Simulation summary

Co$_{2}$ZrSi$_{2}$ (100) in No. 139, t$_{film}$ = 5.6 Å | optB86b-vdW (remark: doubtful: it includes the strain energy of another functional's geometry) | surface energy γ 2.88 J/m²
Ba2OS in R-3m, neutral Ba vacancy, 28-atom cell, from the pure elements | optB88-vdW (remark: doubtful: it includes the strain energy of another functional's geometry) | E$_{form}$ 6.78 eV
YScB$_{4}$ in No. 47 | LDA (remark: doubtful: it includes the strain energy of another functional's geometry) | mixing enthalpy with respect to P6/mmm YB$_{2}$ and P6/mmm ScB$_{2}$ 30.17 meV atom⁻¹
SiC (10$\bar{1}$0) in No. 194, t$_{film}$ = 12.4 Å | GGA-PBE | density of states within about 0.2 eV of the Fermi energy 0.369 states/eV per atom
brookite TiO$_{2}$ (010) in No. 61, t$_{film}$ = 13.8 Å | PBEsol+U | EA 5.02 eV; vs lab value: TiO2 (phase not stated): electron affinity = 4.2 eV (approximate, solar cell photoanode)
rocksalt LiCl (110), t$_{film}$ = 7.2 Å | PBE+D3(BJ) | ionisation energy 6.79 eV
WMoC in P3m1 | GGA-PBEsol | cell volume per atom 12.3 Å³/atom
wurtzite InAs (10$\bar{1}$0), t$_{film}$ = 3.8 Å | RPBE (remark: doubtful: it includes the strain energy of another functional's geometry) | surface energy γ 0.28 J/m²; vs lab value: InAs (F-43m): surface energy = 0.43 J/m² (single crystal, (110) face, indentation)
GaAlP$_{2}$ (100) in No. 115, t$_{film}$ = 9.7 Å | GGA-PBEsol (remark: doubtful: it includes the strain energy of another functional's geometry) | surface energy γ 0.94 J/m²
PtSn, (10$\bar{1}$0) slab, approximately 7 Å thick, with Pb on the outermost Sn sites | r²SCAN (remark: doubtful) | work function φ 3.99 eV
KMgP in No. 67, neutral H at an interstitial site (H$_{\mathrm{i}}$), biaxial ε$_{∥}$ = -4.5%, (110) plane in the ordered lattice's basis, cell size 24 atoms, μ$_{i}$ at pure-element values | r²SCAN (remark: doubtful: it includes the strain energy of another functional's geometry) | E$_{form}$ 1.65 eV
3R-MoSSe in R3m, sheet, 3 layers | r²SCAN+D3(BJ) (remark: doubtful: the gap is so narrow that the bands may be crossed or inverted) | computed band gap 0.07 eV; vs lab value: MoSSe (P3m1): optical gap = 1.68 eV (film, 1 layer, photoluminescence)